PBE+D4 run on rock-salt NaBr (Fm-3m) finished: formation energy = -1.75 eV per atom [measured: formation enthalpy -361 kJ/mol (compiled standard enthalpy)]